## Ag₃AsS₄ (Pmn2₁, #31), +1% (100) biaxial strain
PBEsol results
remark: doubtful: the gap is so narrow that the bands may be inverted
CBM effective mass: 0.08 m0

## ordered Ti₀.₂₅Zr₀.₇₅S₀.₂₅Se₁.₇₅ (P3m1, #156)
optB88-vdW results
formation energy: -1.40 eV/atom

## WC (P63/mmc)
BEEF-vdW results
density of states N(E) averaged over approximately EF ± 0.2 eV: 0.289 states/eV per atom
Fermi-surface average of vF: 3.537 10⁵ m/s
energy relative to the P4/nmm phase: -213.7 meV atom⁻¹

## lanthanum lutetium oxide (LaLuO₃) (R3̄c, #167)
HSE06 results
calculated direct band gap: 5.738 eV
lab value: LaLuO3 (Pnma): optical gap 5.6 eV (at an unstated temperature, on a single crystal)